[DFT-PBEsol] Li2NbBiO6 (R3), R3 order with 70% unlike pairs: volume = 11.8 A^3/atom
[PET-OMat-S (machine-learned potential)] ordered Sn1.5Ge0.5C (P6_3mc, hexagonal): volume = 20.3 A^3/atom
[PET-MAD-S 1.6 (machine-learned potential)] lanarkite-type MoPb2O5, +1% uniaxial strain along [100]: volume = 17.6 A^3/atom [experiment: unstrained MoPb2O5 (C2/m): volume = 16.98 Å³/atom (diffraction)]
[AM05] PdCoFe2 (P4/mmm, tetragonal): volume = 12.1 A^3/atom